First-principles data

Al2GeSiO7 (Cm, No. 8) by PBE+D3(BJ) → computed direct band gap 3.314 eV
GaAlN2 (R3m), +2% biaxial strain in the (0001) plane by HSE06@PBE → computed direct band gap 3.555 eV
hafnium disulfide (P63mc, No. 186) by r²SCAN+rVV10 → computed direct band gap 2.240 eV
MgZn2O3 (P3m1, No. 156), +2.25% biaxial strain in the (0001) plane by PBE0@PBE → computed direct band gap 3.596 eV; vs experiment: MgZn2O3 (alloy, P63mc): band gap = 3.99 eV (film, optical transmission)
TiPt3SSe7 (Pm, No. 6) by r²SCAN+D3(BJ) (remark: doubtful: the gap is so narrow that the bands may be crossed or inverted) → computed direct band gap 0.356 eV
CsCl (P63/mmc) by HSE06@PBE → computed direct band gap 5.747 eV; vs experiment: CsCl (Pm-3m): band gap = 8.2 eV
wurtzite aluminum nitride (P63mc, No. 186), +1% biaxial strain in the (0001) plane by HSE06@PBE → computed direct band gap 5.319 eV; vs experiment: unstrained AlN (2H, P63mc): band gap = 6.2 eV (direct)
high quartz (silica), +1.5% biaxial strain in the (10-10) plane by HSE06@PBE → computed direct band gap 7.516 eV; vs experiment: unstrained SiO2 (P42/mnm): optical gap = 8.75 eV (single crystal, 290 K, optical absorption threshold)
Na2TaNbO6 (P4/mmm, No. 123), -3% biaxial strain in the (001) plane by DFT-r2SCAN → computed direct band gap 2.562 eV
Hf3Zr3N4O6 (Cm), +3% uniaxial strain along [010], other dimensions held by HSE06@PBE → computed direct band gap 4.388 eV
lithium hexafluoroplatinate(IV) (P42/mnm, No. 136), +1% biaxial strain in the (001) plane by DFT-PBEsol → computed direct band gap 2.427 eV
In6Se5S, sheet, +2% uniaxial strain along a shortest lattice vector by DFT-r2SCAN → computed direct band gap 1.911 eV
zinc-blende gallium arsenide (F-43m, No. 216), -1% biaxial strain in the (110) plane by PBE+D3 → computed direct band gap 0.321 eV; vs experiment: unstrained GaAs (zincblende, F-43m): band gap = 1.43 eV
rock-salt germanium telluride by MS2 (remark: doubtful: the gap is so narrow that the bands may be crossed or inverted) → computed direct band gap 0.100 eV
GeSi2O6 (C222, No. 21), +1.5% uniaxial strain along [001] by GLLB-SC → computed direct band gap 8.235 eV
InGa2AlSb4 (Pmm2, No. 25), -2.25% biaxial strain in the (100) plane by HSE06@PBE → computed direct band gap 0.852 eV